crystal & symmetry & case & theory & remark & result & measured \\
\hline
trigonal C2 Ta1 V1 & P$\bar{3}$m1 & on the lattice of MoVC2 & PBEsol & - & average nearest-neighbor distance ⟨d$_{NN}$⟩ 2.109 Å; mean bond length between the Ta site and its 6 nearest neighbours 2.217 Å & - \\
tetragonal Mg2 O3 Zn1 & I4/mmm & +2.25% biaxial strain in the (001) plane, other dimensions held & PBE+D3(BJ) & - & directional harmonic mean hole mass ⟨1/m$_h$*⟩⁻¹ 0.900 m_0; strain-induced change in total energy 10.28 meV atom⁻¹; mean in-plane stress (negative in compression) 7.572 GPa & - \\
alpha-Ti & P63/mmc & +1.6% biaxial strain in the (0001) plane & MEAM (force field) & - & strain-induced change in total energy 5.056 meV atom⁻¹; mean in-plane stress (negative in compression) 2.782 GPa & - \\
tetragonal B2 In1 P3 & I$\bar{4}$m2 & - & PBEsol & - & VRH shear modulus G 71.90 GPa; isotropic Young's modulus in the Voigt–Reuss–Hill (VRH) scheme 179.7 GPa; C11 216.0 GPa; C12 55.87 GPa; C13 74.65 GPa; C33 239.5 GPa & - \\
scheelite-type CaMoO4 & I41/a & - & GLLB-SC & - & effective mass of electrons 3.84 m_0 & - \\
hcp Na & - & - & WC & doubtful: it includes the strain energy of another functional's geometry & total energy with respect to the body-centered cubic phase 0.08 meV atom⁻¹ & - \\
trigonal ordered Cd$_{0.5}$Zn$_{0.5}$S & P3m1 & - & PET-OMAD-S (machine-learned potential) & - & bulk modulus B 66 GPa & - \\
Cd1 Te1 & - & +1.5% biaxial strain in the (001) plane & SCAN & - & average volume per atom 34.8 Å3/atom & unstrained Cd1 Te1 (F-43m): volume 34.01 Å³/atom (diffraction) \\